1. ordered Ba0.5Ca0.5Te (R-3m, no. 166): optB88-vdW atomic volume 37.6 Å3/atom
2. ordered Cu2SiS2Te0.5Se0.5 (Cm, no. 8): PBEsol+D3 atomic volume 18.7 Å3/atom
3. Mg4CuGa (I422, no. 97), +1.5% biaxial strain in the (100) plane: DFT-PBEsol atomic volume 18.9 Å3/atom
4. wurtzite BeO (P63mc): WC atomic volume 7.0 Å3/atom [measured: volume = 6.90 Å³/atom (diffraction)]
5. Hg3As2Br2 (P-1): DFT (LDA) atomic volume 27.8 Å3/atom
6. cubic Mn2FeGa, -3% biaxial strain in the (001) plane: DFT-r2SCAN (remark: doubtful) atomic volume 12.4 Å3/atom
7. C49 hafnium digermanide, -4.5% biaxial strain in the (010) plane: MACE-MPA-0 (machine-learned potential) atomic volume 17.0 Å3/atom [measured: unstrained HfGe2 (Cmcm): volume = 18.03 Å³/atom (diffraction)]
8. MgPbSi2Sb4 (I-4, no. 82): DFT (LDA) (remark: doubtful: it relaxed to a cell whose proportions differ from the given one's by over 8%) atomic volume 30.1 Å3/atom
9. rock-salt cadmium selenide: DFT-r2SCAN atomic volume 23.0 Å3/atom [measured: CdSe (P63mc): volume = 28.05 Å³/atom (diffraction)]
10. MgZn2F6 (P-31m, no. 162), at 16 GPa: r2SCAN+D4 atomic volume 9.8 Å3/atom
11. Sc2IrPd (P4/mmm): optB88-vdW atomic volume 17.3 Å3/atom
12. Ru2IrSi3 (P4/mmm, no. 123): r2SCAN-L atomic volume 12.9 Å3/atom